Computed values

## CuAu-ordered CuInTe2 in P-4m2
rev-vdW-DF2 results
volume per atom: 31.4 Å3/atom
expt.: CuInTe2 (I-42d): volume 29.33 Å³/atom (diffraction)

## GaAlP2 in R3m, +2% biaxial strain in the (11-20) plane
DFT (PBE) results
volume per atom: 21.5 Å3/atom

## TaNbN2 in Pmm2, at 10 GPa
PET-OMat-S (machine-learned potential) results
volume per atom: 10.7 Å3/atom

## TaSiC2 in P63mc
r2SCAN meta-GGA results
volume per atom: 12.3 Å3/atom

## NbWV2S8 in P-6m2, spins ferromagnetic
PBE+D3(BJ) results
volume per atom: 17.3 Å3/atom

## Au5Ag in P2/m, +1.2% biaxial strain in the (001) plane
DFT (PBEsol) results
volume per atom: 17.2 Å3/atom

## ZrTaSi2 in P21/m, -2.4% uniaxial strain along [001]
PET-OMAD-S (machine-learned potential) results
volume per atom: 15.9 Å3/atom

## antiperovskite Sc3InB, at 6 GPa
r2SCAN meta-GGA results
volume per atom: 19.3 Å3/atom
expt.: Sc3InB (Pm-3m) at ambient pressure: volume 18.96 Å³/atom (diffraction)